Calculated properties

Crystal	Space group	System	Method	Remark	Result	observed
bronze-phase TiO2	-	under biaxial strain of +3% in the (001) plane	DFT (LDA)	-	maximum distance from Ti to its first-shell neighbors 2.133 Å; out-of-plane strain ε⊥ for the (001) orientation -2.031 %	-
tetragonal ScZnAlC2	P-4m2	at 4 gigapascals	MACE-MPA-0 (machine-learned potential)	-	V/N 13.1 Å^3/atom	-
KTlI2	P-3m1	-	DFT (LDA)	-	V/N 39.5 Å^3/atom	-
tetragonal ordered ZnS0.5Se0.5	P-4m2	under biaxial strain of +2.4% in the (110) plane	PET-OMat-S+D3(BJ) (machine-learned potential)	-	strain energy Es 5.774 meV/atom; mean biaxial stress (tension positive) 1.792 GPa	-
cubic Na3SbS4	I-43m	-	DFT (r2SCAN)	-	electron band mass 0.86 m_0	-
orthorhombic Ba2Co3P4	Ibam	-	DFT-PBE	-	a-axis lattice constant 10.87 Å; cell length b 13.70 Å; unit-cell edge length c 5.216 Å	-
SiC	P-6m2	-1% uniaxial strain along [1-100]	r2SCAN+rVV10	-	strain energy Es 2.167 meV/atom; uniaxial normal stress (compression negative) -4.914 GPa	-
WMoO6	P21	-1.5% uniaxial strain along [010]	DFT-PBEsol	-	V/N 13.6 Å^3/atom	-
HfGeSi2O8	Immm	-	MACE-MPA-0 (machine-learned potential)	-	arithmetic mean of the Voigt and Reuss shear moduli 140.3 GPa; modulus of elasticity (Hill average) 351.5 GPa; Poisson's ratio (Voigt–Reuss–Hill average) 0.253; vL (polycrystal) 8.197 km s⁻¹; polycrystalline shear wave velocity 4.715 km s⁻¹; ΘD (elastic) 734.9 K	-
tetragonal perovskite BaTiO3	-	-	hybrid DFT (HSE06)	-	calculated band gap 3.30 eV	band gap = 3.2 eV
monoclinic Ge4S2SeTe	Cm	-	DFT-PBEsol	-	a-axis lattice constant 13.48 Å; cell length b 3.915 Å; unit-cell edge length c 6.709 Å; mass density 5.322 g/cm^3; mean nearest-neighbour (NN) spacing 2.572 Å; angle between the a and c axes of the conventional cell 98.46 deg	-
tetragonal HfZrCN	P4/mmm	-	DFT (r2SCAN)	-	formation enthalpy -1.56 eV per atom	-
tetragonal GaPO4	I-4	-	GW (G0W0@LDA)	-	calculated band gap 7.95 eV	GaPO4 (P3121): band gap = 7.1 eV
Pd3Ru2PtSi3	Amm2	-	DFT-PBE	-	V/N 14.5 Å^3/atom	-
Ca2Ni6P5	I4/mmm	at 4 GPa	DFT-PBEsol	-	a-axis lattice constant 3.790 Å; unit-cell edge length c 23.41 Å; mass density 5.797 g/cm^3; mean nearest-neighbour (NN) spacing 2.335 Å; shortest Ni nearest-neighbour distance 2.223 Å; maximum distance from Ni to its first-shell neighbors 2.680 Å	-
rhombohedral Au6GaAlF12	R-3m	at 10 gigapascals	HSE06@PBE	-	calculated band gap 1.35 eV	-
BaSnTi2O6	Amm2	-	hybrid DFT (HSE06)	-	calculated direct gap Eg,dir 3.064 eV	-
Cd2ZnSeTe2	P3m1	-	DFT-PBEsol	doubtful: the gap is so narrow that the bands may be inverted	electron band mass 0.06 m_0	-
tetragonal In3As2Sb	I-4m2	-	MACE-MPA-0 (machine-learned potential)	-	V/N 31.8 Å^3/atom	-
hexagonal BaSrGe2S6	P-6m2	-	DFT-PBEsol	-	formation enthalpy -0.94 eV per atom	-
rhombohedral ZnHgSeTe	R3m	-	mBJ	-	direction-averaged hole mass mh (harmonic mean) 0.182 m_0	-
hexagonal MoN	P-62m	-	SCAN	-	mean density of states in a window of roughly ±0.2 eV centred on EF 0.807 states/eV per atom	-
cubic WRe	Pm-3m	at 16 gigapascals	SCAN	-	mean density of states in a window of roughly ±0.2 eV centred on EF 0.735 states/eV per atom	-
monoclinic In3GaAs2Sb2	Cm	under biaxial strain of +2.4% in the (010) plane	DFT (LDA)	-	strain energy Es 11.08 meV/atom; mean biaxial stress (tension positive) 2.485 GPa	-
monoclinic W2Re2Se7Te	Pm	+3% axial strain along [100] at fixed cross-section	PBE+D3(BJ)	-	mean density of states in a window of roughly ±0.4 eV centred on EF 0.170 states/eV per atom; strain energy Es 8.914 meV/atom; uniaxial normal stress (compression negative) 4.699 GPa	-
hexagonal ordered MnSe0.5Te0.5	P-6m2	under biaxial strain of -2.4% in the (0001) plane	DFT-PBE	-	out-of-plane strain ε⊥ for the (0001) orientation 1.844 %	-
tetragonal Sc2GaN3	I4/mmm	-	WC	doubtful: it includes the strain energy of another functional's geometry	formation enthalpy -1.62 eV per atom	-
cubic BaSrTi2O6	Fm-3m	-	DFT (LDA)	-	calculated band gap 1.76 eV	Ba0.5Sr0.5TiO3 (alloy, Pm-3m): optical gap = 3.96 eV (film)
Hf3SiO4	Imm2	-	DFT-PBEsol	-	formation enthalpy -2.19 eV per atom	-
monoclinic Y5InN6	C2/m	-	PET-MAD-S 1.6 (machine-learned potential)	-	formation enthalpy -1.67 eV per atom	-
CdPbTe2	R3m	on the lattice of CdHgTe2	DFT-PBEsol	-	mean nearest-neighbour (NN) spacing 2.768 Å; mean bond length between the Pb site and its 4 nearest neighbours 2.974 Å	-
orthorhombic NiSi	Pmmn	under biaxial strain of +3.6% in the (010) plane	DFT-PBEsol	-	calculated band gap 0.00 eV	unstrained NiSi (Pnma): band gap = 0 eV (metallic, no gap)